compound  space group  case  method  remark  result  observed
CrV3AsSe3  Pm, #6  -  HSE06  -  calculated Eg (direct) 1.21 eV  -
calcite-type scandium borate  R-3c, #167  -  PBE  -  calculated Eg (direct) 4.17 eV  -
Rb2Na4Te3  I4/mmm, #139  -  HSE06  -  calculated Eg (direct) 2.77 eV  -
samarium oxide (Sm2O3)  R-3, #148  -  HSE06  4f levels left out  calculated Eg (direct) 5.43 eV  Sm2O3 (cubic, Ia-3): band gap = 5.0 eV
skutterudite iridium triphosphide  Im-3, #204  -  HSE06  -  calculated Eg (direct) 1.07 eV  -
Rb3Fe4Cl12  R-3, #148  -  r²SCAN+U  -  calculated Eg (direct) 1.63 eV  -
KNaF2  Fd-3m  -  HSE06  -  calculated Eg (direct) 8.33 eV  -
La4SbO4I  Cmmm, #65  -  PBE  -  calculated Eg (direct) 1.64 eV  -
NaVN2  I-42d, #122  -  HSE06  -  calculated Eg (direct) 2.55 eV  -
CsLuO2  I-42d, #122  -  r²SCANh  -  calculated Eg (direct) 4.39 eV; density 6.25 g cm⁻³; decomposition energy (negative if stable) 23 meV/atom  CsLuO2 (phase not stated): density = 7.8 g/cm³
BaTa2N4  Cmcm, #63  -  HSE06  -  calculated Eg (direct) 1.34 eV  -
Ac3AgSnS7  P63, #173  -  HSE06  -  calculated Eg (direct) 1.90 eV; density 5.24 g cm⁻³; decomposition energy (negative if stable) 151 meV/atom  -
TaIrSn  F-43m  -  HSE06  -  calculated Eg (direct) 2.34 eV; density 13.87 g cm⁻³  smallest direct gap = 2.4 eV (powder, diffuse reflectance)
Cu2ZnTiSe4  I-4, #82  -  HSE06  -  calculated Eg (direct) 1.97 eV  -
Li2TeBr6  P-31m, #162  -  HSE06  -  calculated Eg (direct) 2.89 eV  -
KYS2  R-3m, #166  -  HSE06  -  calculated Eg (direct) 4.11 eV; density 3.08 g cm⁻³  -
Cs2RbAg3Sb2  R-3m  -  HSE06  -  calculated Eg (direct) 2.01 eV  -
Sr3Ta2O8  R-3m, #166  -  HSE06  -  calculated Eg (direct) 5.74 eV; density 6.05 g cm⁻³; decomposition energy (negative if stable) 86 meV/atom  -
NiMn2Cl6  P2/m  -  r²SCAN+U  -  calculated Eg (direct) 2.35 eV  -
Na3Ra2BaP3  P63/mcm, #193  -  HSE06  -  calculated Eg (direct) 1.52 eV  -
MnN2O2Cl4  C2/m, #12  -  r²SCAN+rVV10  -  calculated Eg (direct) 0.69 eV  -
NaLuSe2  R-3m, #166  -  HSEsol  -  calculated Eg (direct) 3.85 eV; density 6.13 g cm⁻³; decomposition energy (negative if stable) -147 meV/atom  -
KCuS  P63/mmc, #194  -  HSE06  -  calculated Eg (direct) 1.73 eV  -
ScAsO3  R3c, #161  -  HSE06  -  calculated Eg (direct) 2.20 eV  -
LiGaS2  Pna21  -  HSE06  -  calculated Eg (direct) 4.31 eV  band gap = 4.15 eV
CsAu3Tl2P2  R-3m, #166  -  HSE06  -  calculated Eg (direct) 1.16 eV  -
Cd3SbI3  Pmm2, #25  -  r²SCAN+rVV10  -  calculated Eg (direct) 1.15 eV  -
GdOI  P4/nmm, #129  -  r²SCAN+rVV10  -  calculated Eg (direct) 3.54 eV  -
tetragonal BiOBr  P4/nmm  -  HSE06  -  calculated Eg (direct) 3.42 eV  smallest direct gap = 3.0 eV (293 K, optical absorption)
BeCrF4  C2/c, #15  -  r²SCAN+U+rVV10  -  calculated Eg (direct) 3.49 eV  -
beryllium silicate (Be2SiO4)  I-42d, #122  -  HSE06  -  calculated Eg (direct) 8.12 eV  Be2SiO4 (R-3): band gap = 8.5 eV (single crystal, 300 K, estimate from VUV reflection and luminescence excitation spectra)
HfW3O8  Pm, #6  nonmagnetic calculation  r2SCAN  -  calculated Eg (direct) 1.41 eV  -